First-principles data

WC predicts that tetragonal Sc₂BiO₂ (I4/mmm) has a volume per atom of 16.9 Å^3/atom. GGA-PBEsol gives monoclinic Ba₅SrS₄O₂ (C2/m) a volume per atom of 27.2 Å^3/atom. HSE predicts that tetragonal Pb₆Cd₂TeSSe₆ (I4mm) has a volume per atom of 28.2 Å^3/atom. GAM gives orthorhombic germanium diselenide (GeSe₂) (Fdd2) a volume per atom of 30.5 Å^3/atom. LDA predicts that tetragonal Au₂Al (I4₁/amd) has a volume per atom of 16.8 Å^3/atom. SevenNet-0 (machine-learned potential) predicts that trigonal Mg₃Pd₄Al₂ (P3̄m1) has a volume per atom of 15.7 Å^3/atom. HSE06+D3 predicts that Ca6S2OCl6 (P-31m) has a volume per atom of 24.7 Å^3/atom. PET-MAD-S 1.6 (machine-learned potential) predicts that monoclinic Ca₄MgCdP₂As₂ (Cm) has a volume per atom of 24.5 Å^3/atom. GGA-PBEsol gives monoclinic Sc₆AsSe₅ (C2/m) a volume per atom of 19.8 Å^3/atom. rev-vdW-DF2 predicts that 1T-SnSe2 (P-3m1) has a volume per atom of 26.3 Å^3/atom. In experiments on it, the volume is 25.64 Å³/atom (diffraction). MACE-MPA-0 (machine-learned potential) gives In3Cu2Co2Sb3 (P3m1) a volume per atom of 19.9 Å^3/atom. SevenNet-0 (machine-learned potential) predicts that Cs2RuO2Cl4 (I4/mmm) has a volume per atom of 30.4 Å^3/atom. HSE predicts that triclinic PtCu₆ (P1̄) has a volume per atom of 12.5 Å^3/atom. GAM gives CuAlSTe (Cc) a volume per atom of 24.1 Å^3/atom. HSE predicts that RbSe (P-62m) has a volume per atom of 39.9 Å^3/atom. r²SCAN+rVV10 predicts that Hf2ZrSn2S10 (Cm) has a volume per atom of 23.0 Å^3/atom. r²SCAN predicts that tetragonal Ca₆HfSe₆S₂ (I4/mmm) has a volume per atom of 26.5 Å^3/atom. GGA-PBEsol predicts that orthorhombic Sc₇Ge₂Te₂ (Imm2) has a volume per atom of 21.7 Å^3/atom. EAM (force field) gives hexagonal ZrNiCuAl (P6̄m2) a volume per atom of 15.5 Å^3/atom. r²SCAN predicts that tetragonal BaPtIn₃ (I4mm) has a volume per atom of 27.1 Å^3/atom. r²SCAN+SOC gives Mg2In7 (P-31m) a volume per atom of 25.0 Å^3/atom. HSE predicts that InGa3V4O16 (C2) has a volume per atom of 9.9 Å^3/atom. vdW-DF3-opt2 predicts that orthorhombic gold(I,III) chloride (AuCl₂) (Cmce) has a volume per atom of 25.0 Å^3/atom. Experimentally, AuCl2 (P-1) has a volume of 25.38 Å³/atom (diffraction). r²SCAN gives orthorhombic Sc₃RhCo₂Ge₃ (Amm2) a volume per atom of 15.5 Å^3/atom.